Simulation summary

GW (G₀W₀@HSE06) run on Ta2Se5 (No. 15) (remark: doubtful) finished: calculated direct gap Eg,dir = 0.632 eV
r2SCAN-L run on TaWSi2C4 (No. 156) finished: electronic density of states near the Fermi level (within about 0.2 eV) = 0.301 states/eV per atom
MACE-MPA-0 (machine-learned potential) run on ZnHfNbC (No. 10), constrained to the MgHfNbC lattice finished: bulk modulus B0 = 80 GPa
r2SCAN meta-GGA run on MgCd2Zn2O5 (No. 1) finished: volume per atom = 13 Å^3/atom
HSE06+D3 run on P (R-3m), at 4 GPa finished: unit cell dimension a = 7.458 Å, length of lattice vector c = 10.08 Å, density = 2.543 g/cm3, avg. NN distance rNN = 2.174 Å, minimum first-shell distance around P = 2.174 Å, largest P–ligand distance in the first coordination shell = 2.176 Å; vs experiment: P (P4 molecular solid) at ambient pressure: density = 1.82 g/cm³ (298 K)
HSE06 hybrid DFT run on Pb2SnZnS4 (Pm) finished: minimum first-shell distance around Pb = 2.674 Å, largest Pb–ligand distance in the first coordination shell = 3.541 Å
GAM run on L10 PtFe (remark: not the ground state) finished: electronic density of states near the Fermi level (within about 0.4 eV) = 1.304 states/eV per atom, largest single-site spin moment (m_max) = 3.273 μB, magnetocrystalline anisotropy energy (positive for an easy axis) = -1.581 meV per atom, MCA energy density (+ easy axis, − easy plane) = -17.62 MJ/m³, orbital moment of the most magnetic element = 0.098 μB; vs experiment: ordered moment = 2.8 μB (for Fe, by neutron diffraction, on a bulk sample); PtFe (L1_0, P4/mmm): magnetic anisotropy constant = 6.6 MJ/m³ (uniaxial Ku)
DFT (PBEsol) run on K2CdSnCl6 (No. 146) finished: volume per atom = 29 Å^3/atom
vdW-DF3-opt2 run on Xe (Fmmm) finished: volume per atom = 63 Å^3/atom
DFT (PBEsol) run on CaSO4 (I41/a), on the lattice of CaSeO4 finished: static relative permittivity = 20; vs experiment: unstrained CaSO4 (Cmcm): static permittivity = 5.6
r2SCAN meta-GGA run on AcAuTeO6 (No. 149), constrained to the AcCuTeO6 lattice (remark: doubtful: a missing or small moment may come from starting with too little spin, or none) finished: electronic density of states near the Fermi level (within about 0.2 eV) = 0.896 states/eV per atom
DFT (PBEsol) run on MgMnMo2O8 (No. 3), ε_biax = +1% in the (010) plane finished: volume per atom = 11 Å^3/atom
HSE06+D3 run on gallium monosulfide (No. 166) finished: unit cell dimension a = 3.593 Å, length of lattice vector c = 23.72 Å, density = 3.824 g/cm3, avg. NN distance rNN = 2.330 Å, minimum first-shell distance around S = 2.330 Å, largest S–ligand distance in the first coordination shell = 2.330 Å; vs experiment: a = 3.605, c = 23.45 Å (3-layer polytype, powder X-ray diffraction); GaS (hexagonal (lamellar), P63/mmc): density = 3.86 g/cm³
DFT-LDA run on ZrAgGe2 (No. 129), constrained to the ZrCuGe2 lattice (remark: doubtful) finished: electronic density of states near the Fermi level (within about 0.2 eV) = 0.387 states/eV per atom
r2SCAN meta-GGA run on Ba3SiAlSn2 (No. 44), constrained to the Ba3GaAlSn2 lattice finished: ΘD (elastic) = 213.7 K
DFT-LDA run on manganese aluminum (No. 221), uniaxial [111] strain of +1.5%, laterally clamped finished: net spin moment = 0.9 μB/atom